Simulation summary

(10-10)-oriented SiGe surface [#186], hydrogen-terminated film, 6.8 Å thick by SevenNet-0 (machine-learned potential) → excess energy per unit surface area vs. the bulk and free H2 molecules 0.046 J m⁻²
RuCo3Si4 [R3], Zn substituting for Co, 1 in 12 by PBE (remark: doubtful) → mean density of states in a window of roughly ±0.4 eV centred on EF 0.398 states/eV per atom
MgNi2O3 [#164] by PW91 → computed band gap Eg 0.48 eV
Cd2Zn2SnGeO8 [#25] by HSE06@PBE → computed band gap Eg 2.23 eV
Ga2S2Te [#109], neutral interstitial Li atom, 30-atom simulation cell by PBE+D3(BJ) → computed largest Eg near the Fermi energy 1.336 eV, computed highest occupied to lowest unoccupied eigenvalue gap 0.000 eV
AuGa [#62] by PBEsol → mean density of states in a window of roughly ±0.2 eV centred on EF 0.254 states/eV per atom
vacancy-ordered double perovskite Cs2SnCl6 [Fm-3m], neutral Sn interstitial, 36-atom cell by PBE (remark: doubtful: the moment doesn't fit the electron count, so bands are partly filled on this k-mesh) → computed largest Eg near the Fermi energy 1.625 eV, computed highest occupied to lowest unoccupied eigenvalue gap 0.000 eV; vs experimental value: undoped Cs2SnCl6 (cubic vacancy-ordered perovskite, Fm-3m): optical gap 4.4 eV (powder, optical absorption)
HfZrN2 [#129], Sn substituting for Hf (site 1 of 2), 12.5% Sn doping by LDA → mean density of states in a window of roughly ±0.4 eV centred on EF 0.298 states/eV per atom